{"compound": "Li2SrTa2O7", "space_group": "I4/mmm", "system": "+2.4% biaxial strain in the (001) plane, other dimensions held", "experiment": "Li2SrTa2O7 (Cmcm): optical gap 3.9 eV (roughly, at an unstated temperature, by diffuse reflectance, on a powder)", "method": "HSE03", "computed min. direct gap [eV]": 3.805}
{"compound": "TiMoCoAu", "space_group": "P4mm", "system": "-1.6% biaxial strain in the (001) plane", "method": "PET-OMAD-S (machine-learned potential)", "strain-induced change in total energy [meV atom⁻¹]": 6.940, "average in-plane stress (tensile positive) [GPa]": -4.697}